First-principles data

Within r2SCAN+U+rVV10, NaCrPO4 (C2/c) is found to have an average volume per atom of 11.5 Å^3/atom.
Within HSEsol, orthorhombic AlZnSbTe (Pmm2) is found to have an average volume per atom of 28.4 Å^3/atom.
Within r²SCAN, Zr2Cu (C2/m) is found to have an average volume per atom of 19.5 Å^3/atom. When Zr2Cu (I4/mmm) is measured, the volume is 19.33 Å³/atom (diffraction).
antifluorite Li2S (Fm-3m) was studied in r2SCAN+rVV10, where its average volume per atom equals 15.2 Å^3/atom. In experiments on Li2S (Fm-3m), the volume is 15.62 Å³/atom (diffraction).
Within vdW-DF3-opt2, hexagonal GST124 (R$\bar{3}$m) is found to have an average volume per atom of 30.9 Å^3/atom.
Within r²SCAN, hexagonal Pd$_2$NaH$_2$ (P6/mmm) is found to have an average volume per atom of 12.6 Å^3/atom.
Within r2SCAN+rVV10, orthorhombic Pb$_4$AuNa$_3$ (Pmmn) is found to have an average volume per atom of 29.5 Å^3/atom.
Within r²SCAN, hexagonal Ru$_2$CaBa$_3$O$_9$ (P6$_3$/mmc) is found to have an average volume per atom of 14.7 Å^3/atom. In the lab, it shows a volume of 14.64 Å³/atom (diffraction).
Within GGA-PBE, trigonal PtIrTmB (P3$_2$12) is found to have an average volume per atom of 15.8 Å^3/atom.
Within r²SCAN, rhombohedral magnesium indium selenide (R$\bar{3}$m) is found to have an average volume per atom of 27.9 Å^3/atom.
orthorhombic VLiPO$_4$ (Cmcm) was studied in r2SCAN+U, where its average volume per atom equals 10.1 Å^3/atom.
EuIrSn2 (Cmcm) was studied in LDA, where its average volume per atom equals 21.7 Å^3/atom.
Within r²SCAN, Na4Bi2HgO8 (P2/m) is found to have an average volume per atom of 14.8 Å^3/atom.
Within GGA-PBE, orthorhombic RhTa$_4$B$_4$ (Immm) is found to have an average volume per atom of 11.7 Å^3/atom.
Within HSE, rhombohedral PtBa$_2$ (R$\bar{3}$m) (no spin) is found to have an average volume per atom of 46.2 Å^3/atom.
P4S6Br6 (R3) was studied in r2SCAN+D4, where its average volume per atom equals 32.1 Å^3/atom.